First-principles data

ordered Cd₀.₅Zn₀.₅S in R3m / GGA-PBEsol / elastic stiffness constant C33 122.2 GPa / elastic stiffness constant C44 20.72 GPa / Poisson's ratio (Voigt–Reuss–Hill average) 0.343 / aggregate compressional wave velocity VP 4.656 km s⁻¹ / aggregate shear-wave velocity VS 2.278 km s⁻¹ / Debye temperature derived from elastic moduli 272.1 K
barium cadmium phosphide BaCd₂P₂ in P3̄m1 / r2SCANh / calculated energy band gap 1.71 eV [lab value: band gap = 1.46 eV (powder, photoluminescence)]
merenskyite (PdTe₂), uniaxial [112̄0] strain of -4.5% / DFT-LDA / mean density of states in a window of roughly ±0.2 eV centred on EF 0.476 states/eV per atom / average electron speed at the Fermi level 6.930 10⁵ m/s
C15 ZrMo2 in Fd-3m / GGA-PBEsol / electron-phonon resistivity at 300 K 12.9 uOhm cm